Computed values

Q: What does r2SCAN give for triclinic Al2MgCaLi2N4 (P-1, triclinic)?
A: The crystallographic density Dx is 2.80 g cm⁻³, the E_compound − E_competing phases is 62 meV atom⁻¹ and the cohesive energy of the solid is 4.45 eV per atom.

Q: What does HSE06+D3 give for rhombohedral potassium zinc arsenide (K4ZnAs2) (R-3m, rhombohedral)?
A: The average volume per atom is 34 Å^3/atom.
Measurements on it find a volume of 36.67 Å³/atom (293 K, diffraction).

Task: estimate the HSE06 result for rhombohedral rubidium potassium vanadium fluoride (Rb3KV4F24) (R-3, rhombohedral).
Answer: computed energy band gap 5.1 eV

Task: estimate the r2SCAN result for AgCu2VO4 (C2/c).
Answer: crystallographic density Dx 5.73 g cm⁻³, E_compound − E_competing phases 42 meV atom⁻¹ and cohesive energy of the solid 4.69 eV per atom

Task: estimate the r2SCAN result for monoclinic Zr8GeSi7 (Cm, monoclinic).
Answer: crystallographic density Dx 5.83 g cm⁻³, E_compound − E_competing phases 3 meV atom⁻¹, cohesive energy of the solid 6.09 eV per atom and N(EF) 0.21 per eV per atom

Task: estimate the r2SCAN result for Ti2RuO6 (Pmma).
Answer: magnetization M 0.0 μB/atom

Task: estimate the HSE06 result for trigonal zinc zirconium selenide (ZnZrSe3) (P-3m1, trigonal).
Answer: computed energy band gap 1.3 eV

Task: estimate the r2SCAN result for orthorhombic actinium nickel arsenide (AcNi2As2) (Pnma, orthorhombic).
Answer: computed energy band gap 0.0 eV